potassium chloride (KCl) by HSE06 => calculated maximum gap around the Fermi energy 6.439 eV, calculated occupied-unoccupied gap 6.439 eV [measured: band gap = 8.5 eV (NaCl structure, approximate value)]
orthorhombic SbTaO$_4$ (Pnna, #52), Mo-for-Ta substitution (MoTa), substitution level 1/8 by HSE06 (remark: doubtful) => calculated maximum gap around the Fermi energy 2.026 eV [measured: undoped SbTaO4 (phase not stated): band gap = 3.7 eV (powder)]
BeCu2Br4 (I-42m), S substituting for Br, 1 in 20 by HSE06 => calculated maximum gap around the Fermi energy 2.581 eV, calculated occupied-unoccupied gap 0.988 eV, total spin moment per cell 1 μB, max. atomic spin moment m$_s$ 0.272 μB
Y2ScAlN4 (C2/m) by MS-B86bl => calculated maximum gap around the Fermi energy 0.544 eV, calculated occupied-unoccupied gap 0.544 eV
Y2MnSe4 (Fd-3m), neutral Se vacancy, 28-atom cell by r²SCAN (remark: doubtful: the moment doesn't fit the electron count, so bands are partly filled on this k-mesh) => calculated maximum gap around the Fermi energy 0.923 eV, calculated occupied-unoccupied gap 0.000 eV
rhombohedral NaZnSeH (R$\bar{3}$m, #166), Cd-for-Zn substitution (CdZn), substitution level 1/8 by r²SCAN => calculated maximum gap around the Fermi energy 2.677 eV, calculated occupied-unoccupied gap 2.677 eV
monoclinic Mg$_2$AsPO$_7$ (Cm, #8), neutral O monovacancy (VO) (site 5 of 5), 55 atoms/cell by RS-DDH => calculated maximum gap around the Fermi energy 6.993 eV, calculated occupied-unoccupied gap 6.993 eV
ZrTi$_2$Se$_6$, nanosheet by HISS (remark: doubtful) => calculated maximum gap around the Fermi energy 0.984 eV, calculated occupied-unoccupied gap 0.984 eV
rhombohedral Ba$_2$NCl (R$\bar{3}$m, #166) by DD-PBE0 => calculated maximum gap around the Fermi energy 2.415 eV, calculated occupied-unoccupied gap 2.415 eV
monoclinic RbEuAsS$_3$ (P2$_1$/c, #14), neutral Eu monovacancy (VEu), 24 atoms/cell by HSE06 => calculated maximum gap around the Fermi energy 1.952 eV, calculated occupied-unoccupied gap 0.102 eV, total spin moment per cell 19 μB, max. atomic spin moment m$_s$ 6.561 μB [measured: undoped RbEuAsS3 (P21/c): band gap = 2.0 eV]
BaZnTe2O7 (#40), Sb-on-Te substitution (Sb_Te) (6-fold site), 1-in-8 replacement by HISS => calculated maximum gap around the Fermi energy 2.902 eV, calculated occupied-unoccupied gap 2.082 eV, total spin moment per cell 1 μB, max. atomic spin moment m$_s$ 0.456 μB
tetragonal vanadium(III) oxyfluoride (VOF) (P4$_1$2$_1$2, #92), neutral F monovacancy ($\mathrm{v_{F}}$), 24 atoms/cell by revPBE0 => calculated maximum gap around the Fermi energy 2.184 eV, calculated occupied-unoccupied gap 2.184 eV, total spin moment per cell 17 μB, max. atomic spin moment m$_s$ 1.760 μB
rhombohedral SrMgC$_2$O$_6$ (R$\bar{3}$, #148), Ge-for-C substitution (GeC), substitution level 1/8 by r²SCAN => calculated maximum gap around the Fermi energy 4.629 eV, calculated occupied-unoccupied gap 4.629 eV
rhombohedral NaLi$_2$BiBr$_6$ (R3, #146), neutral Br monovacancy (VBr) (site 2 of 2), 40 atoms/cell by HSE06 => calculated maximum gap around the Fermi energy 1.778 eV, calculated occupied-unoccupied gap 1.772 eV, total spin moment per cell 1 μB, max. atomic spin moment m$_s$ 0.435 μB
NaSc2BiO6 (#146), Ca-on-Na substitution (Ca_Na), 1-in-4 replacement by LDA => calculated maximum gap around the Fermi energy 2.584 eV, calculated occupied-unoccupied gap 0.000 eV
Mg4CdZnO6 (C2/m), neutral Cd-on-Zn antisite, 48-atom cell by r²SCAN+D4 => calculated maximum gap around the Fermi energy 3.222 eV, calculated occupied-unoccupied gap 3.222 eV